First-principles data

* β-NbNO, +3% equibiaxial strain in (001), other strain components zero: HSE06@PBE computed smallest direct gap 3.106 eV [measured: NbNO (P21/c): band gap = 2.1 eV (film)]
* SnSeO4 (Pnma, No. 62): PBEsol density 4.677 g/cm³, mean distance to the nearest neighbour 1.757 Å, lattice constant a 8.893 Å, lattice constant b 5.694 Å, lattice constant c 7.339 Å, mean distance from the Se site to its 4 nearest neighbours 1.663 Å